First-principles data

r2SCAN+rVV10 gives NaPt (space group P63/mmc) a cell volume per atom of 19.2 Å^3/atom.

r2SCAN+U predicts that CrGe2O6 (space group P42/mnm) has a formation energy from the elements of -1.94 eV atom⁻¹.

r2SCAN+U predicts that AsMn2O5 (space group C2/c) has a formation energy from the elements of -1.81 eV atom⁻¹.

r2SCAN+U gives BaNi2O8Te (space group P1) a formation energy from the elements of -1.26 eV atom⁻¹.

r2SCAN+U gives Ca5Fe4NaO10 (space group C2) a calculated Eg (direct) of 1.58 eV.

r²SCAN predicts that As5CeSn4 (space group R-3m) (remark: the magnetic order is undecided) has a total magnetic moment per atom of 0.10 μ_B/atom.

GGA-PBE predicts that BCo (space group Pnma) has an elastic shear modulus of 150 GPa and a modulus of elasticity of 387 GPa.

r2SCAN+rVV10 predicts that AlKO6Pd2 (space group P-31m) has an elastic shear modulus of 33 GPa and a modulus of elasticity of 85 GPa.

r²SCAN predicts that Ge4K2O7 (space group P-3) has a crystallographic density Dx of 3.61 g/cc, an energy relative to the most stable decomposition products of 92 meV atom⁻¹ and a crystal binding energy relative to isolated atoms of 4.50 eV atom⁻¹.

GGA-PBE gives BeCuEuSi2 (space group I-4m2) a total magnetic moment per atom of 1.35 μ_B/atom.

r2SCAN+rVV10 predicts that KORb (space group R-3m) has a cell volume per atom of 24.8 Å^3/atom.

HSE predicts that Cl6Cu2Sn (space group R-3) has a cell volume per atom of 27.4 Å^3/atom.

r2SCAN+rVV10 predicts that Mn3Cd3As2Te3 (space group Imm2) has a calculated Eg of 0.72 eV.

r²SCAN gives B3LaO6 (space group R3) a crystallographic density Dx of 5.08 g/cc and a crystal binding energy relative to isolated atoms of 6.91 eV atom⁻¹. In experiments on B3LaO6 (monoclinic, C2/c), the density is 4.18 g/cm³ (single crystal).

r2SCAN+U+rVV10 predicts that CrTiO3 (space group Cc) has a calculated Eg of 0.87 eV.

the learned potential PET-MAD, at its own relaxed structure and not DFT's predicts that CuNa2Se4Ta (space group I-42m) has a volume V after geometry optimisation with a machine-learned force field of 23.24 Å^3/atom, an E_f (MLIP energies, MLIP-relaxed geometries) of -0.924 eV atom⁻¹ and a formation energy with respect to competing phases, with relaxations and energies from the same ML interatomic potential of 34 meV atom⁻¹.

r²SCAN gives K2MnAsF (space group P4/nmm) a cell volume per atom of 23.5 Å^3/atom.

r2SCAN+rVV10 predicts that BaCdI4 (space group I41/a) has a cell volume per atom of 42.5 Å^3/atom.

r²SCAN gives Cr2CsNS2 (space group Pmm2) a total magnetic moment per atom of 0.00 μ_B/atom.

r2SCAN+rVV10 predicts that 1T-Te2Ti has a formation energy from the elements of -0.83 eV atom⁻¹. When it is measured, the formation enthalpy is -0.736 eV/atom.

a learned potential, quasi-harmonic to first order, on a structure that the potential relaxed and DFT didn't gives Mn16O31 (space group Fmm2) a linear thermal expansion coefficient αc at room temperature calculated with a machine learning interatomic potential of 4.6 ×10⁻⁶ K⁻¹.

r²SCAN predicts that B2CoTiV (space group Cmmm) has a formation energy from the elements of -0.75 eV atom⁻¹.

HSE gives Cl6NaNb (space group P312) a calculated Eg (direct) of 3.44 eV.

r2SCAN+U gives F4KMo (space group P21/c) a formation energy from the elements of -2.91 eV atom⁻¹.

r2SCAN+rVV10 predicts that F7O2PPb3 (space group Amm2) has a cell volume per atom of 14.5 Å^3/atom.

r²SCAN gives B4MnTa (space group P6/mmm) a maximum atomic magnetic moment μ_max of 2.92 μ_B, a magnetic polarization J of 0.66 T, a magnitude of the spin polarisation of the Fermi-level density of states of 4 % and an energy change from FM to the most stable non-FM ordering of 8 meV per magnetic atom.

r²SCAN gives PtSnZr (space group P-62c) a crystallographic density Dx of 11.42 g/cc, an energy relative to the most stable decomposition products of 274 meV atom⁻¹, a crystal binding energy relative to isolated atoms of 5.76 eV atom⁻¹ and a N(EF) of 0.64 per eV per atom.

GGA-PBE predicts that B4CaTa (space group P6/mmm) has a crystallographic density Dx of 7.02 g/cc, an energy relative to the most stable decomposition products of -14 meV atom⁻¹, a crystal binding energy relative to isolated atoms of 6.39 eV atom⁻¹ and a N(EF) of 0.31 per eV per atom.

r2SCAN+U predicts that Li2Ni3RuO8 (space group R-3) has a cell volume per atom of 10.0 Å^3/atom.

r²SCAN predicts that PbFeO2F (space group Imma) has a cell volume per atom of 12.7 Å^3/atom.

r²SCAN gives Cr2GeO5 (space group P-1) a maximum atomic magnetic moment μ_max of 2.39 μ_B, a magnetic polarization J of 0.00 T and an energy change from FM to the most stable non-FM ordering of -40 meV per magnetic atom.

r2SCAN+U gives Co3V2O8 (space group R-3m) a cell volume per atom of 11.0 Å^3/atom. In the lab, Co3V2O8 (Cmce) shows a volume of 11.07 Å³/atom (diffraction).